Computed values

At the PET-OMat-S (machine-learned potential) level, Ga2PAs (P3m1) shows an atomic volume of 22.3 Å³/atom.
At the DFT (r2SCAN) level, sodium selenate (Na2SeO4) (Fddd) shows an atomic volume of 13.8 Å³/atom. Experiment gives it a volume of 13.94 Å³/atom (diffraction).
At the CHGNet 0.3.0 (machine-learned potential) level, iron monoaluminide (FeAl) (Pm-3m) shows an atomic volume of 11.8 Å³/atom. Experiment gives it a volume of 12.32 Å³/atom (diffraction).
At the SevenNet-0 (machine-learned potential) level, Fe2RuPb (Fm-3m) shows an atomic volume of 15.3 Å³/atom.
According to DFT (r2SCAN), ordered In0.25Ga0.25Al0.5As0.25Sb0.75 (Pm) has an atomic volume of 28.9 Å³/atom.
At the optB88-vdW level, diamond cubic Si (Fd-3m) shows an atomic volume of 20.4 Å³/atom. In experiments on Si (Fd-3m), the volume is 20.02 Å³/atom (diffraction).
According to PBE+D3(BJ), NbWS4 (Cm) has an atomic volume of 17.7 Å³/atom.
According to PET-MAD-S 1.6 (machine-learned potential), ordered Ga0.5Al0.5Sb0.5As0.5 (P3m1) has an atomic volume of 25.9 Å³/atom.
According to MACE-MPA-0 (machine-learned potential), cobalt ferrite (CoFe2O4) (Fd-3m) has an atomic volume of 11.4 Å³/atom.
At the SevenNet-l3i5 (machine-learned potential) level, Ti2GeO6 (C2) shows an atomic volume of 18.4 Å³/atom.
According to DFT (r2SCAN), ordered GaSb0.25As0.75 (P-43m) has an atomic volume of 24.2 Å³/atom.
According to DFT (LDA), ordered In0.75Ga0.25N (Pm) has an atomic volume of 14.2 Å³/atom.
At the DFT (r2SCAN) level, α-lithia shows an atomic volume of 7.9 Å³/atom. Experiment gives it a volume of 8.19 Å³/atom (diffraction).
At the SevenNet-l3i5+D3(BJ) (machine-learned potential) level, Cu2InAlO4 (C2/m) shows an atomic volume of 11.9 Å³/atom.
According to PBE+D3(BJ), Se (C2) has an atomic volume of 24.4 Å³/atom. When Se (P21/c) is measured, the volume is 28.47 Å³/atom (173 K, diffraction).
According to DFT (r2SCAN), Ru2NiPt3Al6 (Cm) has an atomic volume of 13.5 Å³/atom.
At the PET-MAD-S 1.6 (machine-learned potential) level, lautite (CuAsS) shows an atomic volume of 19.3 Å³/atom. In the lab, it shows a volume of 19.35 Å³/atom (298 K, diffraction).
According to PET-OMAD-S (machine-learned potential), In4AlAs4Sb (I-4) has an atomic volume of 28.1 Å³/atom.
At the PET-OMat-S (machine-learned potential) level, MgTiAgTl (F-43m) shows an atomic volume of 19.7 Å³/atom.
At the DFT (PBEsol) level, tetragonal thallium indium diselenide (I4/mcm) shows an atomic volume of 27.2 Å³/atom. Experimentally, it has a volume of 27.77 Å³/atom (diffraction).
At the PET-OMAD-S+D3(BJ) (machine-learned potential) level, Zn3SSe2 (Cmc21) shows an atomic volume of 20.6 Å³/atom.
According to r2SCAN+rVV10, GeBi2Te4 (R-3m) has an atomic volume of 32.6 Å³/atom. In the lab, it shows a volume of 29.61 Å³/atom (diffraction).
According to PET-OMAD-S (machine-learned potential), Pt2Si3 (P63/mmc) has an atomic volume of 15.8 Å³/atom.
According to PBE+D3(BJ)-ATM, ordered InSe0.5S0.5 (P-3m1) has an atomic volume of 28.1 Å³/atom.
At the PET-MAD-S 1.6 (machine-learned potential) level, ScBSe3 (I-4m2) shows an atomic volume of 20.6 Å³/atom.
At the PBE+D3(BJ) level, Be2CdZnSe4 (Cm) shows an atomic volume of 20.7 Å³/atom.
At the r2SCAN+rVV10 level, shcherbinaite (vanadium(V) oxide) shows an atomic volume of 12.3 Å³/atom. Experimentally, it has a volume of 12.65 Å³/atom (diffraction).
At the MACE-MPA-0 (machine-learned potential) level, Fe2Sc3InS8 (R-3m) shows an atomic volume of 21.0 Å³/atom.
At the CHGNet 0.3.0 (machine-learned potential) level, Cd6S3TeSe2 (P31m) shows an atomic volume of 28.9 Å³/atom.
According to PET-OMat-S (machine-learned potential), PdNi2Si6 (Fmmm) has an atomic volume of 14.3 Å³/atom.
According to MEAM (force field), CoPd (C2/m) has an atomic volume of 12.9 Å³/atom.
According to DFT (LDA), zinc-blende gallium(III) nitride has an atomic volume of 11.2 Å³/atom. As measured, GaN (P63mc) has a volume of 11.52 Å³/atom (diffraction).